Computed values

OFR2 predicts that a neutral O vacancy (site 4 of 5) in Pb2Ti4O9F2 in C2/m (34-atom cell) has a calculated widest gap near the Fermi level of 1.879 eV and a calculated gap between filled and empty levels of 0.310 eV. As measured, undoped Pb2Ti4O9F2 (C2/m) has an optical gap of 3.0 eV (at an unstated temperature, by diffuse reflectance spectroscopy). DFT-r2SCAN gives Se substituting for B in W2B in I4/mcm (1 in 8) a lattice constant a of 5.637 Å, a lattice constant c of 4.786 Å, a mean distance from the doped site to its 10 nearest neighbours of 2.535 Å and a change in volume per atom of 3.318 %. DFT-HSE06 predicts that neutral V_{Ti} (next to 6 Ti and 8 W) in TiW in #59 (supercell size: 32 atoms, chemical potential limit: Ti-rich) (remark: doubtful: it includes the strain energy of another functional's geometry) has a formation energy of 2.45 eV. BEEF-vdW predicts that a (112̄0) slab of Ga₃AlPSb₃ (~8 Å thick, indexed on the ordered crystal's axes, outermost Sb replaced by As) has an ionization energy of 5.36 eV. r²SCAN+rVV10+SOC predicts that Pb4SSe3 in Pmm2 has a calculated gap between filled and empty levels of 0.058 eV. DFT-PBEsol predicts that Ca₂Mg₂₅Sc₁₈Ru₉ in #6 (pair in the far arrangement) has a density of states within about 0.4 eV of the Fermi level of 0.478 states/eV per atom and an interaction energy of the pair (negative for attraction) of 0.198 eV. DFT-PBEsol predicts that C_{N} in Hf₆NO in #148 (1 in every 4 substituted) has a density of states within about 0.4 eV of the Fermi level of 0.586 states/eV per atom. GAM gives a neutral Fe vacancy (site 4 of 4) in Fe7Co in R-3m (32-atom cell, Co-rich) (remark: doubtful: it includes the strain energy of another functional's geometry) a formation energy of 2.60 eV. PET-MAD-S 1.6 (machine-learned potential) gives neutral Sn_{Se} (next to 6 Sn) in CdSn₃Se₄ in #166 (32-atom supercell, referenced to the pure elements) a formation energy of 2.08 eV. DFT-HSE06 predicts that the (101̄0) surface plane of Ti₂NiAl₃ in #194 (slab thickness = 13.2 Å) has a density of states within about 0.2 eV of the Fermi level of 0.287 states/eV per atom, a spin polarisation near the Fermi level of -26.72 % and a largest spin moment on one atom of 1.174 μB. DFT-PBEsol gives the (10-10) surface of ScIn2N3 in P-3m1 (8.5 Å film) a work function of 5.13 eV. HISS predicts that the (110) surface of PdAgZn2 in Fm-3m (8.7 Å film) (remark: doubtful) has a density of states within about 0.2 eV of the Fermi level of 0.280 states/eV per atom. DFT-r2SCAN gives the (100) surface plane of FePtPdNi in #119 (slab thickness = 7.6 Å) a work function of 4.82 eV. DFT-r2SCAN predicts that neutral V_{F} in Rb₂MgCdF₆ in #225 (30-atom supercell, referenced to the pure elements) has a formation energy of 5.76 eV. GW (G0W0@r²SCAN) gives hafnium germanate (HfGeO₄) in #141 a calculated widest gap near the Fermi level of 6.631 eV and a calculated gap between filled and empty levels of 6.631 eV. DFT-PBEsol predicts that Ba₂ZnAsSb in #11 (remark: doubtful: it relaxed to a cell whose proportions differ from the given one's by over 8%) has a calculated widest gap near the Fermi level of 0.227 eV and a calculated gap between filled and empty levels of 0.227 eV. optB88-vdW predicts that the (101̄1) surface plane of Mo₂Ru₅ in #166 (slab thickness = 9.3 Å) has a density of states within about 0.2 eV of the Fermi level of 1.293 states/eV per atom. optB88-vdW predicts that the (100) surface of Ni6SnTe2 in I4mm (5.6 Å film) has a calculated band gap of 0.00 eV. DFT-r2SCAN gives a neutral Rh-on-Ge antisite in Sr2RuRhGe2 in P-4m2 (24-atom cell) a mean outward shift of the defect site's first shell of neighbours of -0.005 Å and a largest shift of a host atom of 0.110 Å. v2-sregTM gives Sr₂IrNiGa₄ in #6 a calculated band gap of 0.00 eV. DFT-r2SCAN gives neutral V_{Al} (site 2 of 4) in InAl₂P₃ in #156 (48-atom supercell, referenced to the pure elements) a formation energy of 5.16 eV. AM05 predicts that Sb_{Si} (next to 3 Ru, 4 Sc and 2 Ti) in Sc₂TiRu₃Si₃ in #8 (1 in every 9 substituted) has a density of states within about 0.4 eV of the Fermi level of 0.455 states/eV per atom. DFT-PBEsol gives the (110) surface plane of Heusler HfPd₂Al in #225 (slab thickness = 4.5 Å) a work function of 4.14 eV. r²SCAN+rVV10 gives a neutral Co interstitial in Sc3CoAl5 in Amm2 (36-atom cell, from the pure elements) a formation energy of 0.86 eV.